First-principles data

MS2 gives MnGeN2 in R-3m (remark: not the ground state) an electronic density of states near the Fermi level (within about 0.4 eV) of 0.218 states/eV per atom and a maximum atom-resolved spin moment of 2.642 Bohr magnetons. Experimentally, MnGeN2 (Pna21) has an ordered moment of 3.5 μB (for Mn, 298 K). MACE-MPA-0 (machine-learned potential) gives Sr2PdO3 in Immm a ΔHf of -2.18 eV per atom. PET-OMat-S+D3(BJ) (machine-learned potential) predicts that C11H24Cl6Ga2Te2 in P-1 (at 1 GPa) has a V/N of 11.9 Å³ per atom. optPBE-vdW predicts that Y2Fe3Al in R-3m has a calculated electronic band gap of 0.00 eV. PET-OMat-S (machine-learned potential) gives BaIrCu2 in R-3m a V/N of 22.0 Å³ per atom. PBEsol predicts that CaCdO2 in P4/nmm has a ΔHf of -2.07 eV per atom. HSE06 predicts that RhCu2Al4 in C2/m has a V/N of 14.1 Å³ per atom. HSE06 gives RbYBiH in R3m (at the lattice parameters of RbInBiH) an electron band mass of 1.64 mₑ. SevenNet-l3i5 (machine-learned potential) gives dicobalt nitride (Co2N) in Pnnm a Voigt–Reuss–Hill shear modulus of 56.05 GPa, an aggregate Young's modulus Y (VRH) of 157.2 GPa, a ν_VRH of 0.403, a polycrystalline longitudinal elastic wave velocity vl of 6.582 km s⁻¹, a S-wave velocity of the polycrystalline material of 2.658 km s⁻¹ and a Debye temperature from elastic wave velocities of 427.6 K. vdW-DF3-opt1 predicts that VNiSi in Pnma has an electronic density of states near the Fermi level (within about 0.4 eV) of 0.785 states/eV per atom. rev-vdW-DF2 gives CuZrF6 in R-3 an electronic density of states near the Fermi level (within about 0.2 eV) of 0.581 states/eV per atom, a degree of spin polarisation around EF of -100 %, a maximum atom-resolved spin moment of 0.768 Bohr magnetons and a relative energy E_rel (reference: P-3 structure) of -78.31 meV atom⁻¹. HSE06+D3 gives CS2 in P42/mnm (at 2 GPa) (remark: without LO-TO splitting) an ω_max(Γ) of 1550 cm^-1. In experiments on CS2 (Cmce) at ambient pressure, the highest zone-centre phonon is 1530 cm⁻¹ (ATR infrared).